At the r2SCANh level, trigonal PtTl2F6 (P-3m1, No. 164) ([1-100] axis strained uniaxially by +1.5%) shows a theoretical band-gap energy of 3.5 eV.

According to HSE06, rhombohedral ordered Cd0.25Hg0.75S (R3m, No. 160) (uniaxial ε_[11-20] = +2.4%, ε⊥ = 0) has a theoretical band-gap energy of 0.6 eV.

According to LDA, Nb2W2S7Te (P3m1) has a theoretical band-gap energy of 0.0 eV.

According to rVV10, cubic Mg2Ni (Fm-3m, No. 225) has a theoretical band-gap energy of 0.0 eV.

At the PBE0 level, rhombohedral Ti4Te3SeH4I4 (R3m, No. 160) shows a theoretical band-gap energy of 2.2 eV.

At the HSE06+D3(BJ) level, monoclinic Pd3TaTeSe7 (Pm, No. 6) ([001] axis strained uniaxially by +2.4%) shows a theoretical band-gap energy of 0.0 eV.

At the HSE06 level, Sn2SSe (R3m) (on the lattice of Ge2SSe) shows a theoretical band-gap energy of 0.0 eV.

According to HSE12, rhombohedral CuGePSe (R3m, No. 160) has a theoretical band-gap energy of 0.0 eV.

At the r2SCAN-L level, cubic MgAlBr6 (Fm-3m, No. 225) shows a theoretical band-gap energy of 0.0 eV.

At the LDA level, RhCu2Al3 (P-3m1) shows a theoretical band-gap energy of 0.0 eV.

At the HSE12s level, rhombohedral MgAg2Mn2O6 (R-3, No. 148) shows a theoretical band-gap energy of 2.7 eV.

At the HSE06 level, trigonal Ta2PdNi3Al2 (P3m1, No. 156) shows a theoretical band-gap energy of 0.0 eV.

At the r2SCAN level, cubic ordered Mg0.5Zn0.5Sc2Se4 (F-43m, No. 216) ((001) biaxial strain, ε = +1%) shows a theoretical band-gap energy of 0.9 eV.

At the HSE06+D3(BJ) level, monoclinic ScCl3 (P21/c, No. 14) (external pressure of 8 GPa) shows a theoretical band-gap energy of 4.0 eV.

According to PBEsol, orthorhombic RePd5 (Cmmm, No. 65) ((001) biaxial strain, ε = +1.2%) has a theoretical band-gap energy of 0.0 eV.

According to LDA, InSc3N4 (Imm2) (on the lattice of GaSc3N4) has a theoretical band-gap energy of 1.3 eV.

At the r2SCAN level, orthorhombic Nb2PtPd3 (Pmm2, No. 25) ((100) biaxial strain, ε = -1.5%) shows a theoretical band-gap energy of 0.0 eV.

Experimentally, unstrained GeTe (distorted rock salt, R3m) has a band gap of 0.6 eV. According to LDA, alpha-GeTe (R3m, No. 160) (applied [1-100]–[11-20] shear of +1.5%) has a theoretical band-gap energy of 0.4 eV.

At the PBEsol level, hexagonal Be2Hf (P6/mmm, No. 191) (uniaxial ε_[11-20] = +2.25%, ε⊥ = 0) shows a theoretical band-gap energy of 0.0 eV.

According to rev-vdW-DF2, VSb3Se8 (R-3m) has a theoretical band-gap energy of 0.0 eV.

According to mBEEF, cubic Ti5Rh3 (Im-3m, No. 229) has a theoretical band-gap energy of 0.0 eV.

At the N12-SX level, orthorhombic TiMoSe4 (Cmm2, No. 35) shows a theoretical band-gap energy of 0.0 eV.

At the HSE06+D3(BJ) level, monoclinic C4H3BrN2 (P21/c, No. 14) shows a theoretical band-gap energy of 4.6 eV.

At the HSE06+D3 level, monoclinic LiH3O2 (C2/m, No. 12) ((001) biaxial strain, ε = +0.75%) shows a theoretical band-gap energy of 6.8 eV.